First-principles data

* Hf3Ni2Ga [P4/mmm]: vdW-DF-cx computed electronic band gap 0.0 eV
* Sn4Se3S5 [Cm]: rVV10 computed electronic band gap 0.7 eV [experiment: SnS1.25Se0.75 (alloy, P-3m1): optical gap = 1.71 eV (300 K, piezoreflectance)]
* MgNScV₂ [P4/mmm]: optB88-vdW computed electronic band gap 0.0 eV
* AuBr₂K [P6₃/mmc], in the KAuCl₂ lattice: HSE06 hybrid DFT computed electronic band gap 4.5 eV
* SrAgZnSi2 [I-4m2]: HSE06 hybrid DFT computed electronic band gap 0.0 eV
* Ga₃GeMg₆Si₂ [C2]: BEEF-vdW computed electronic band gap 0.0 eV
* Br₂Cl₄Cs₂Mn [I4/mmm]: RS-DDH computed electronic band gap 2.5 eV
* zinc-blende GaSb, (111) biaxial strain, ε = +0.8%: LAK (remark: doubtful: the gap is so narrow that the bands may be crossed or inverted) computed electronic band gap 0.1 eV [experiment: unstrained GaSb (sphalerite, F-43m): band gap = 0.68 eV (298 K)]
* AsBi₃Te₆ [R3m]: HSEsol computed electronic band gap 0.6 eV
* hexagonal GaN, under uniaxial strain of +1.2% in the [11̄00] direction: EV93 computed electronic band gap 2.2 eV [experiment: unstrained GaN (P63mc): band gap = 3.34 eV]
* ordered Hf₀.₅Zr₀.₅S₂ [P2/m], biaxially strained by -2.4% in the (001) plane, cell otherwise fixed: r2SCANh computed electronic band gap 1.5 eV
* SnTiGe2Te2 [P4mm]: r2SCAN meta-GGA computed electronic band gap 0.0 eV
* ordered BeS₀.₅Se₀.₅ [I4̄2d]: HISS computed electronic band gap 4.1 eV
* Hf₂N₆NbTi₃ [P6̄m2]: HSE06 hybrid DFT computed electronic band gap 0.0 eV
* CoIrSi₂ [Pmn2₁]: HSE06 hybrid DFT computed electronic band gap 0.0 eV
* S₄SnTi [Cm]: PBEsol+DMFT computed electronic band gap 0.7 eV
* AlBaSiSrZn₂ [P3m1]: WC computed electronic band gap 0.0 eV
* ZrIr2Zn [Fm-3m]: rSCAN computed electronic band gap 0.0 eV
* LiSc2TaO6 [P21/c]: DD-r2SCANH computed electronic band gap 6.5 eV
* Ga5P4As [Imm2], on the lattice of Al5P4As: HSEsol computed electronic band gap 2.1 eV [experiment: unstrained GaP0.8As0.2 (alloy, F-43m): band gap = 2.06 eV (polycrystal, indirect, photovoltaic and luminescence)]
* PSSc [P4/nmm]: HSE06 hybrid DFT computed electronic band gap 0.0 eV
* BiInO3 [Pna21]: HSE06 hybrid DFT computed electronic band gap 4.2 eV
* Br₆HgPdTl₂ [C2/m]: HSE06 hybrid DFT computed electronic band gap 2.4 eV
* h-BN: rev-vdW-DF2 computed electronic band gap 4.1 eV [experiment: band gap = 6.4 eV (hexagonal, approximate)]
* BeBi₄Si₂Zn [I4̄]: HSE06 hybrid DFT computed electronic band gap 0.2 eV
* NbAgCo4 [F-43m]: WC computed electronic band gap 0.0 eV
* TiSi3C4 [Pmm2], +1% biaxial strain in the (001) plane, other dimensions held: r2SCAN+D3(BJ)-ATM computed electronic band gap 1.6 eV
* GeN₄Sc₂Zn [I4̄], (110) biaxial strain, ε = +2.4%: HISS computed electronic band gap 4.4 eV
* AgGeP [R3m], in the NaGeP lattice: WC computed electronic band gap 0.0 eV
* HfMoN₄Ti₂ [P3m1]: HSE06 hybrid DFT computed electronic band gap 0.0 eV
* CsNaO₆Ta₂ [Fm3̄m]: SCAN computed electronic band gap 2.5 eV
* GaHg₂KSe₄ [I4̄]: HSE06 hybrid DFT computed electronic band gap 0.8 eV